First-principles data

## BeCN2 (I-4m2)
r2SCAN+rVV10 results
compression modulus: 129 GPa

## Mo2O3 (R-3c), temperature: 300
Boltzmann equation in PET-MAD, on a structure that the potential relaxed and DFT didn't results
remark: without scattering by electrons
BTE-calculated LTC along the b axis at 300 K using a machine-learning force field (MLFF): 24.26 W/(m·K)
c-axis lattice thermal conductivity at 300 K from the Boltzmann transport equation with a machine-learned potential: 25.58 W/(m·K)

## Bi4O7 (P-1)
r2SCAN+rVV10 results
lattice contribution to the thermal conductivity along a at 300 K (Boltzmann transport, r2SCAN functional): 1.31 W/(m·K)
component of the lattice thermal conductivity tensor along b at 300 K (DFT-r2SCAN, BTE): 1.07 W/(m·K)
c-axis lattice thermal conductivity at 300 K from the Boltzmann transport equation with r2SCAN: 1.65 W/(m·K)
mean free path above which phonons carry half of the heat at 300 K (Boltzmann transport, r²SCAN): 11.9 nm
lattice contribution to the thermal conductivity at 300 K (directional average, single isotope per element, r2SCAN + BTE): 1.34 W/(m·K)
Γ_4ph/Γ_total of heat-carrying phonons at 300 K (r2SCAN, BTE): 19.3 %

## Hf5Sn3C (P63/mcm), (11-22) surface
r²SCAN results
E_surf: 1.64 J/m2

## Sr2OI2 (Ibam)
DD-r2SCANH with spin-orbit coupling results
theoretical bandgap: 5.21 eV

## wollastonite-type CaGeO3
r2SCAN with independent particles and HSE06's gap results
V-number: 50.3
polarization-dependent absorption edge shift: 0.14 eV
IPA optical dielectric constant: 2.84
theoretical maximum solar cell efficiency for a film 500 nm thick: 0.0 %
linear absorption coefficient at a wavelength of 589 nm: 0.00 per μm

## Ta2W3Re2 (I4/mmm)
PBEsol results
compression modulus: 310 GPa

## weberite-type Ca2Sb2O7
r2SCAN+rVV10 results
compression modulus: 160 GPa
experiment: bulk modulus 154.6 GPa (295 K, high-pressure X-ray diffraction to 9.23 GPa)

## KO3 (I4/mcm)
HSE06, on the structure from r2SCAN, of the electrons alone, at long wavelengths results
refractive index anisotropy (Δn): 0.198
index of refraction (n): 1.496

## Sn7La3 (Cmmm)
r²SCAN results
modulus of rigidity: 30 GPa
E-modulus: 77 GPa

## VTiCrTe4 (Cm)
r²SCAN results
D_calc: 6.19 g/cm^3
decomposition energy (negative if stable): 22 meV/atom
cohesive energy of the solid: 3.77 eV per atom
DOS(E_F): 0.25 per eV per atom

## BeCu2GeSe4 (I-4)
DD-r2SCANH with spin-orbit coupling results
E_g^dir − E_g (DD-r2SCANH): 0.06 eV

## Y2O2Te (I4/mmm), (001) facet
r²SCAN results
remark: may be polar
E_surf: 1.63 J/m2

## GaMg2CuSe4 (I-42m)
HSE06, with r2SCAN's spin-orbit correction results
theoretical photodiode band gap: 2.19 eV

## high-temperature clinoenstatite (MgSiO3) (C2/c), (010) surface
r²SCAN results
E_surf: 1.27 J/m2

## Sn2CoLa6 (Amm2)
r²SCAN results
cell volume per atom: 31.4 Å3/atom

## Sr5Si7 (P21/m)
r2SCAN+rVV10 results
net magnetic moment μ: 0.00 μB per atom

## Ca2PBr (R-3m), (10-14) surface
r2SCAN+rVV10 results
E_surf: 0.58 J/m2

## AlYCO (R-3m)
DD-RSH-CAM with spin-orbit coupling results
theoretical bandgap: 2.91 eV

## Sc3YO6 (P21/m)
HSE06 results
theoretical bandgap: 4.27 eV

## DyGa3 (R-3m)
r²SCAN results
compression modulus: 78 GPa

## chalcopyrite CuBSe2
r2SCAN with independent particles and HSE06's gap results
polarization-dependent absorption edge shift: 0.02 eV
IPA optical dielectric constant: 7.99

## VMo2O6 (P42/mnm)
r²SCAN results
modulus of rigidity: 125 GPa
E-modulus: 324 GPa

## LaPS (Pnma)
r²SCAN results
lattice contribution to the thermal conductivity along a at 300 K (Boltzmann transport, r2SCAN functional): 5.04 W/(m·K)
component of the lattice thermal conductivity tensor along b at 300 K (DFT-r2SCAN, BTE): 7.42 W/(m·K)
c-axis lattice thermal conductivity at 300 K from the Boltzmann transport equation with r2SCAN: 2.93 W/(m·K)
mean free path above which phonons carry half of the heat at 300 K (Boltzmann transport, r²SCAN): 36.6 nm
lattice contribution to the thermal conductivity at 300 K (directional average, single isotope per element, r2SCAN + BTE): 5.15 W/(m·K)
Γ_4ph/Γ_total of heat-carrying phonons at 300 K (r2SCAN, BTE): 3.9 %